{"formula": "rhombohedral SrCa2Mg9", "sg": "R-3m, No. 166", "xc": "AM05", "DOS within ~0.4 eV of EF [states/eV per atom]": 0.607}
{"formula": "orthorhombic ZrV2N4", "sg": "Cmcm, No. 63", "xc": "r2SCAN+D3(BJ)", "DOS within ~0.4 eV of EF [states/eV per atom]": 0.524}
{"formula": "monoclinic Ni3GeSi2", "sg": "P2_1/m, No. 11", "xc": "HISS", "DOS within ~0.4 eV of EF [states/eV per atom]": 0.221}
{"formula": "monoclinic La2Cr2C3", "sg": "C2/m, No. 12", "case": "V_La (q = 0) center, 28-atom cell", "xc": "r2SCAN+SOC", "DOS within ~0.4 eV of EF [states/eV per atom]": 0.569}
{"formula": "rhombohedral LaMo6Se8", "sg": "R-3, No. 148", "xc": "DFT-r2SCAN", "DOS within ~0.4 eV of EF [states/eV per atom]": 0.325}
{"formula": "tetragonal Nb3Si2", "sg": "P4/mbm, No. 127", "case": "Hf_Nb center (6-fold site), 1 in 18", "xc": "optPBE-vdW", "DOS within ~0.4 eV of EF [states/eV per atom]": 0.578}
{"formula": "Ni5Cu2Ga", "sg": "I4/mmm", "case": "neutral Ga vacancy, 32-atom cell", "xc": "r2SCAN+rVV10", "DOS within ~0.4 eV of EF [states/eV per atom]": 0.823, "spin polarisation of the electronic states near the Fermi level [%]": -48.48, "M_tot per cell [Bohr magnetons]": 7.906, "maximum site-projected spin moment [Bohr magnetons]": 0.599}
{"formula": "CuAu-I-type PtMn", "lab value": "ordered moment 4.3 μB (powder, for Mn, 295 K, neutron diffraction)", "xc": "DFT (LDA)", "DOS within ~0.4 eV of EF [states/eV per atom]": 0.781, "maximum site-projected spin moment [Bohr magnetons]": 3.223}
{"formula": "tetragonal W2RhCo", "sg": "I4/mmm, No. 139", "case": "Zr_W center, 1 in 16", "xc": "HISS", "DOS within ~0.4 eV of EF [states/eV per atom]": 0.427}
{"formula": "trigonal CaY2Te3", "sg": "P-3m1, No. 164", "case": "Y_i (q = 0) center, 24-atom cell", "xc": "DFT-r2SCAN", "DOS within ~0.4 eV of EF [states/eV per atom]": 0.483}
{"formula": "Heusler FeCo2Ge", "sg": "Fm-3m, No. 225", "xc": "GAM", "DOS within ~0.4 eV of EF [states/eV per atom]": 0.594, "maximum site-projected spin moment [Bohr magnetons]": 3.037}
{"formula": "cubic Mn11Si5", "sg": "Pm-3m, No. 221", "case": "Mn_Si (q = 0) center (site 3 of 3), 32-atom cell", "xc": "DFT-PBEsol", "remark": "doubtful", "DOS within ~0.4 eV of EF [states/eV per atom]": 1.045, "spin polarisation of the electronic states near the Fermi level [%]": 52.71, "M_tot per cell [Bohr magnetons]": 5.837, "maximum site-projected spin moment [Bohr magnetons]": 2.224}
{"formula": "hexagonal Sr2PdCuAs2", "sg": "P-6m2, No. 187", "case": "As_Cu (q = 0) center, 24-atom cell", "xc": "DFT-HSE06", "remark": "doubtful", "DOS within ~0.4 eV of EF [states/eV per atom]": 0.134}
{"formula": "orthorhombic Mo3VTe8", "sg": "Pmm2, No. 25", "case": "Sb_Te center (site 2 of 4), 1 in 16", "xc": "rVV10", "DOS within ~0.4 eV of EF [states/eV per atom]": 0.564, "spin polarisation of the electronic states near the Fermi level [%]": -7.29, "M_tot per cell [Bohr magnetons]": 1.094, "maximum site-projected spin moment [Bohr magnetons]": 0.588}
{"formula": "hexagonal BaGaGe", "sg": "P6_3/mmc, No. 194", "xc": "DFT-PBEsol", "DOS within ~0.4 eV of EF [states/eV per atom]": 0.474}
{"formula": "tetragonal Hf2Ge", "sg": "I4/mcm, No. 140", "xc": "MS1", "DOS within ~0.4 eV of EF [states/eV per atom]": 0.413}
{"formula": "trigonal MgScSe2", "sg": "P-3m1, No. 164", "case": "Cl_Se center (next to 3 Mg and 3 Sc), 1 in 18", "xc": "DFT-r2SCAN", "DOS within ~0.4 eV of EF [states/eV per atom]": 0.390}
{"formula": "hexagonal Ti4C3Sb", "sg": "P6_3/mmc, No. 194", "xc": "WC", "DOS within ~0.4 eV of EF [states/eV per atom]": 0.427}
{"formula": "La2Rh4Ge3Si", "sg": "P-4m2", "case": "Au substituting for Rh (site 1 of 3), 1 in 16", "xc": "DFT-HSE06", "DOS within ~0.4 eV of EF [states/eV per atom]": 0.478}
{"formula": "orthorhombic Y2Cu4SnGe3", "sg": "C222, No. 21", "case": "Li_Cu center (site 3 of 3), 1 in 12", "xc": "DFT-HSE06", "DOS within ~0.4 eV of EF [states/eV per atom]": 0.264}
{"formula": "orthorhombic ordered PtGe0.5Sn0.5", "sg": "Pmmn, No. 59", "case": "V_Pt (q = 0) center, 32-atom cell", "xc": "r2SCAN-L", "DOS within ~0.4 eV of EF [states/eV per atom]": 0.399}
{"formula": "hexagonal ordered MoAs0.5P0.5", "sg": "P-6m2, No. 187", "case": "Mn_Mo center, 1 in 18", "xc": "DFT-PBEsol", "DOS within ~0.4 eV of EF [states/eV per atom]": 0.460, "spin polarisation of the electronic states near the Fermi level [%]": -0.93, "M_tot per cell [Bohr magnetons]": 1.809, "maximum site-projected spin moment [Bohr magnetons]": 1.883}
{"formula": "In4Ga3AlSe8", "sg": "P-42m", "xc": "HISS", "DOS within ~0.4 eV of EF [states/eV per atom]": 0.086}
{"formula": "triclinic ordered Si3.5Ge1.5C2", "sg": "P1, No. 1", "case": "V_Si (q = 0) center (site 2 of 7), 28-atom cell", "xc": "DFT-r2SCAN", "DOS within ~0.4 eV of EF [states/eV per atom]": 0.195}
{"formula": "monoclinic AgCu7", "sg": "P2/m, No. 10", "case": "V_Cu (q = 0) center (site 1 of 5), 32-atom cell", "xc": "optPBE-vdW", "DOS within ~0.4 eV of EF [states/eV per atom]": 0.287}
{"formula": "monoclinic Mg2Pd3As2", "sg": "C2/m, No. 12", "case": "As_Mg (q = 0) center, 28-atom cell", "xc": "DFT-PBEsol", "DOS within ~0.4 eV of EF [states/eV per atom]": 0.389}
{"formula": "orthorhombic Si4C3Ge", "sg": "Amm2, No. 38", "case": "Sb_Ge center, 1 in 4", "xc": "MS2", "DOS within ~0.4 eV of EF [states/eV per atom]": 0.091}
{"formula": "Pt12NbAl17", "sg": "P-31m", "xc": "HSE03", "DOS within ~0.4 eV of EF [states/eV per atom]": 0.211}
{"formula": "HfScAs", "sg": "Pmm2", "xc": "DFT-HSE06", "DOS within ~0.4 eV of EF [states/eV per atom]": 0.490}
{"formula": "Cu3Au-type Ni3Sn", "case": "Ca_Sn center, 1 in 8", "xc": "DFT-HSE06", "DOS within ~0.4 eV of EF [states/eV per atom]": 0.568}
{"formula": "tetragonal Hf2AgCu", "sg": "P4mm, No. 99", "case": "V_Hf (q = 0) center (next to 4 Ag, 2 Cu and 8 Hf), 32-atom cell", "xc": "DFT-r2SCAN", "DOS within ~0.4 eV of EF [states/eV per atom]": 0.569}
{"formula": "tetragonal MgY2Ni", "sg": "P4/mmm, No. 123", "xc": "DFT (LDA)", "DOS within ~0.4 eV of EF [states/eV per atom]": 0.823}